With SevenNet-0 (machine-learned potential), we obtain for TiNbNi (Ima2) a formation energy of -0.28 eV/atom. With HSE06+BSE, we obtain for CsYLuF7 (Amm2) (on the lattice of CsLuScF7) (remark: doubtful) a binding energy of the lowest direct exciton of 3.769 eV, an energy of the lowest bright exciton of 5.716 eV and a refractive index at 589 nm with excitons of 1.591. Calculations on Nb3Ge2Sn (P3m1) with PBEsol yield a lowest optical phonon at the zone centre (negative if imaginary) of 23.41 cm⁻¹. Calculations on NbOsP (F-43m) with MACE-MPA-0 (machine-learned potential) yield a lowest optical phonon at the zone centre (negative if imaginary) of 192.3 cm⁻¹. With rev-vdW-DF2+U+SOC, we obtain for ThCr2Si2-type GdIr2Si2 (-2% isotropic strain within the (001) plane) a net magnetic moment of 0.00 μB/atom. With PBEsol, we obtain for cubic lithium antimonide (+3% isotropic strain within the (001) plane) a volume of 17.6 Å³/atom. In experiments on unstrained Li3Sb (Fm-3m), the volume is 17.75 Å³/atom (diffraction). With r2SCAN, we obtain for ilmenite-type calcium stannate (+1% isotropic strain within the (0001) plane) a volume of 13.5 Å³/atom. Measurements on unstrained CaSnO3 (R-3) find a volume of 13.29 Å³/atom (diffraction). Calculations on FeMn3B2 (Fmm2) with HSE06 yield a calculated band gap of 0.00 eV.